BaScO2I (Cmcm) by GGA-PBEsol → calculated VBM–CBM gap 2.95 eV
MoSeTe (P63mc) by rev-vdW-DF2 → calculated VBM–CBM gap 0.61 eV
rock-salt lead(II) sulfide, (001) face, slab thickness = 11.7 Å by HSE → calculated VBM–CBM gap 1.65 eV [expt.: bulk PbS (Fm-3m): band gap = 0.42 eV (300 K)]
anatase TiO2 (I41/amd), (110) surface, 6.7 Å film by HSEsol → calculated VBM–CBM gap 3.68 eV [expt.: bulk TiO2 (anatase, I41/amd): band gap = 3.2 eV]